Computed values

At the r2SCANh level, K4Pt2Te3Se (Cm) (-0.8% biaxial strain in the (100) plane) shows a calculated minimum direct band gap of 2.012 eV.

According to HSE06, Na$_2$InGaSe$_4$ (Amm2) has a calculated minimum direct band gap of 1.812 eV.

At the PET-OMAD-S (machine-learned potential) level, SrCu$_4$Sb$_4$ (I4/m) shows a B$_0$ of 57 GPa.

According to PET-OMat-S (machine-learned potential), Hf8NiCo3 (P4/mmm) (+2.25% biaxial strain in the (001) plane, other dimensions held) has a strain-induced change in total energy of 16.34 meV atom⁻¹ and a ⟨σ$_∥$⟩ (tension positive) of 6.330 GPa.

According to DD-r2SCANH, YScO$_4$ (Cm) has a calculated minimum direct band gap of 6.357 eV.

According to SevenNet-l3i5 (machine-learned potential), Ba2MnTeO6 (P4/mmm) (P4/mmm order with 33% unlike pairs) has a mean atomic volume of 14.5 A^3/atom. Experimentally, Ba2MnTeO6 (Fm-3m) has a volume of 13.91 Å³/atom (diffraction).

At the rev-vdW-DF2 level, Zr2Pt2Te3Se5 (Pm) shows a DOS within ~0.4 eV of E$_F$ of 0.258 states/eV per atom.

At the vdW-DF level, PtSSe (P3m1) (+3% biaxial strain in the (0001) plane) shows a DOS within ~0.4 eV of E$_F$ of 0.211 states/eV per atom.

At the r²SCAN level, Cu$_2$C$_2$N$_2$SeS (Pm) (remark: doubtful: it includes the strain energy of another functional's geometry) shows an E$_f$ of 0.15 eV per atom.

At the GW (G0W0@PBE) level, Sr$_3$CaSe$_4$ (Pm-3m) shows a calculated minimum direct band gap of 3.443 eV.

According to r²SCAN, SnZn7S7Se (P3m1) has a mean atomic volume of 21.1 A^3/atom.

According to vdW-DF-C09, PtSnSe3 (C2/m) has a calculated minimum direct band gap of 0.821 eV.

According to evGW0@r2SCAN, MgZnGa$_2$Al$_2$O$_8$ (Imm2) (-0.5% isotropic strain within the (001) plane) has a calculated band gap of 6.40 eV.

At the PBEsol level, wolframite-type InNbO$_4$ (+2% isotropic strain within the (001) plane) shows a hole effective mass (harmonic mean over directions) of 1.987 m0, a strain-induced change in total energy of 7.437 meV atom⁻¹ and a ⟨σ$_∥$⟩ (tension positive) of 5.083 GPa.

At the PET-OMat-S (machine-learned potential) level, RuCu$_{11}$ (C2/m) (remark: without LO-TO splitting) shows a top zone-centre optical mode of 253 cm⁻¹.

At the GFN1-xTB (tight binding) level, Ga$_7$P$_5$Sb$_2$ (R3m) shows a B$_0$ of 65 GPa.

At the PET-OMat-S (machine-learned potential) level, LuNiPd$_3$In (R3m) shows a mean atomic volume of 17.1 A^3/atom.

At the r²SCAN level, MgLuAg$_2$ (P4/mmm) shows a calculated band gap of 0.00 eV.

According to r²SCAN, NiRh$_2$Ti$_3$ (P-3m1) (using the NiRh$_2$Al$_3$ cell parameters) has a DOS within ~0.2 eV of E$_F$ of 0.999 states/eV per atom.

According to MACE-MPA-0 (machine-learned potential), BaAl2TiO6 (R-3) (R-3 order with 33% unlike pairs) has an energy difference ΔE with respect to the R-3 arrangement having 67% dissimilar-atom pairs of 46.33 meV atom⁻¹.

According to PET-OMat-S (machine-learned potential), CsZn4Bi2As (#123) (remark: doubtful: the cell is unstable against strain in DFT) has a B$_0$ of 25 GPa.

At the PBEsol level, Zr$_2$Te (Cmcm) (-1.5% isotropic strain within the (010) plane) shows a mean atomic volume of 21.2 A^3/atom.

According to HSE06, BaCdO$_2$ (P3$_1$21) has a calculated band gap of 3.02 eV.

At the EAM (force field) level, TiWNiAl$_5$ (P2) (ε_[010] = +1.5%, uniaxial) (remark: doubtful: it relaxed to a cell whose proportions differ from the given one's by over 8%) shows a mean atomic volume of 16.2 A^3/atom.